First-principles data

Calculations on Mn3Ir (P63/mmc) (+5.4% shear strain between [1-100] and [0001]) with GGA-PBE yield a computed VBM–CBM gap of 0.0 eV. As measured, unstrained Mn3Ir (L12 (AuCu3 type), Pm-3m) has a band gap of 0 eV (metallic, no gap).
With GGA-PBE, we obtain for gray Se (remark: without LO-TO splitting) a top zone-centre optical mode of 230 1/cm. In experiments on it, the highest zone-centre phonon is 236 cm⁻¹ (chain-structured selenium, powder, Raman spectroscopy).
Calculations on a two-dimensional (2D) nanosheet of CdBi2Se4 with GGA-PBEsol yield a computed VBM–CBM gap of 0.7 eV.
Calculations on monoclinic ordered Hf0.25Zr0.25Ti0.5O2 (Cm) (-3% [010] uniaxial strain, lateral dimensions fixed) with HSE yield a computed minimum direct energy gap of 5.195 eV.
With GGA-PBE, we obtain for tetragonal Ba2TiMoO6 (P4/mmm) an average DOS within approximately ±0.2 eV of the Fermi level of 0.260 states/eV per atom.
With revTPSS, we obtain for tetragonal ordered CdS0.6Se0.4 (I-4m2) a computed VBM–CBM gap of 1.0 eV.
With r²SCAN, we obtain for hexagonal NaMg14Nb (P-6m2) (-1.5% (11-20) biaxial strain) a computed VBM–CBM gap of 0.0 eV.
Calculations on trigonal ordered Ge0.5Si0.5C (P3m1) with GGA-PBEsol yield a lowest Γ-point phonon frequency excluding acoustic modes (imaginary reported as negative) of 133.4 1/cm, a direction-averaged optical dielectric constant of 7.582, an isotropically averaged refractive index n(λ → ∞) of 2.754 and a refractive index difference ne − no of 0.061.
Calculations on tetragonal ordered Mg0.4Cd0.2Hg0.4Se (I-4m2) with MACE-MPA-0 (machine-learned potential) yield a lowest Γ-point phonon frequency excluding acoustic modes (imaginary reported as negative) of 21.57 1/cm.
With GFN1-xTB (tight binding), we obtain for CaF2-type CoSi2 (-1.5% (110) biaxial strain) (remark: without LO-TO splitting) a top zone-centre optical mode of 358 1/cm.
With PET-OMat-S (machine-learned potential), we obtain for Si2CGe (P-4m2) (-1% biaxial strain in the (001) plane) a mean atomic volume of 15 A^3/atom.
Calculations on FeCoPtNi (Pmmm) (-1.5% uniaxial strain along [010]) with GGA-PBEsol yield a highest spin magnetic moment among all atomic sites of 2.838 μB, an energy relative to the unstrained structure of 1.556 meV/atom and a uniaxial stress σ (positive in tension) of -2.602 GPa.
With HSE06@PBE, we obtain for zinc-blende HfC (F-43m) a computed minimum direct energy gap of 1.060 eV.
With PBEsol0, we obtain for rhombohedral Li2TiMoO6 (R-3) a computed minimum direct energy gap of 3.819 eV.
With GGA-PBEsol, we obtain for Hf3TiC4 (Cmmm) a mean atomic volume of 12 A^3/atom.
Calculations on hexagonal InBN2 (P-6m2) with LDA yield a mean atomic volume of 14 A^3/atom.
With HSE06@PBE, we obtain for monoclinic ordered In0.25Ga0.25Al0.5N (Pm) (-1.2% (010) biaxial strain) a computed minimum direct energy gap of 3.049 eV.
With MS2, we obtain for a two-dimensional (2D) nanosheet of MoTe2 a computed VBM–CBM gap of 1.2 eV.
Calculations on cubic BaZrO3 (Pm-3m) (-2.4% uniaxial strain along [110]) with SevenNet-0 (machine-learned potential) yield an energy relative to the unstrained structure of 6.075 meV/atom and a uniaxial stress σ (positive in tension) of -5.275 GPa.
Calculations on trigonal ordered In0.25Ga0.75Te0.25Se0.75 (P3m1) (+3% (0001) biaxial strain) with PBE+D3(BJ) yield an out-of-plane strain normal to (0001) of -2.437 %.
With r²SCAN, we obtain for orthorhombic ordered GeS0.5Se0.5 (Pmn21) a hole effective mass mh* harmonically averaged over directions of 0.295 m₀.
With PET-OMAD-S (machine-learned potential), we obtain for Mo3AlC2 MAX phase a GH of 102.7 GPa, a Young's modulus (Voigt–Reuss–Hill average) of 265.3 GPa, an elastic constant C11 of 316.8 GPa, an elastic constant C12 of 136.5 GPa, an elastic constant C13 of 168.4 GPa and an elastic constant C33 of 332.7 GPa.
Calculations on MnHg2S3 (I-4m2) (+1.5% biaxial strain in the (100) plane, other dimensions held) with GGA-PBEsol yield a total magnetic moment per atom of 0.0 μ_B/atom.
Calculations on cubic Pd3Ge (Fm-3m) (at 15 gigapascals) with rVV10 yield an average DOS within approximately ±0.2 eV of the Fermi level of 0.463 states/eV per atom and a mean Fermi velocity ⟨vF⟩ of 7.238 10⁵ m/s.
With TPSS, we obtain for SrFe2PbO6 (P4/mmm) an average DOS within approximately ±0.2 eV of the Fermi level of 0.242 states/eV per atom, an electron spin polarization in an energy window around EF of -22.70 % and a highest spin magnetic moment among all atomic sites of 2.774 μB.
With BLYP, we obtain for trigonal Au2CuIn3Sn6 (P3m1) (+1.6% (0001) biaxial strain) an average DOS within approximately ±0.4 eV of the Fermi level of 0.448 states/eV per atom.
Calculations on a sheet of Bi3AsSe6 (+4.8% uniaxial strain along a shortest lattice vector, other dimensions held) with r²SCAN (remark: doubtful) yield a VBM depth below vacuum of 6.2 eV.
Calculations on orthorhombic Ca3FeF8 (Cmcm) with r²SCAN yield a total magnetic moment per atom of 0.3 μ_B/atom.
Calculations on trigonal HfTe2 (P-3m1) with LDA yield an average DOS within approximately ±0.2 eV of the Fermi level of 0.310 states/eV per atom and a mean Fermi velocity ⟨vF⟩ of 5.615 10⁵ m/s.
With GGA-PBE, we obtain for trigonal Ga2AlSbAs2 (P3m1) a calculated density of 4.717 g/cc, a ⟨dNN⟩ of 2.518 Å, a lattice parameter a of 4.170 Å, a c lattice constant of 10.24 Å and a mean bond length between the Sb site and its 4 nearest neighbours of 2.630 Å.
With MS2, we obtain for monoclinic Ba2Bi2O5 (P21/c) an effective mass of electrons of 0.65 m₀.
With GGA-PBE, we obtain for alpha-Li3N (-3% (10-10) biaxial strain) a computed minimum direct energy gap of 1.503 eV.